Calculated properties

In experiments on SiO2 (C2/c), the volume is 12.67 Å³/atom (298 K, diffraction). Within rigid-ion Morse (force field), moganite (SiO2) in C2/c (remark: doubtful) is found to have a cell volume per atom of 12.1 Å3/atom.
As measured, Au2 Nb1 (P6/mmm) has a volume of 16.69 Å³/atom (diffraction). Within DFT (PBEsol), Au2 Nb1 in P6/mmm is found to have a cell volume per atom of 16.8 Å3/atom.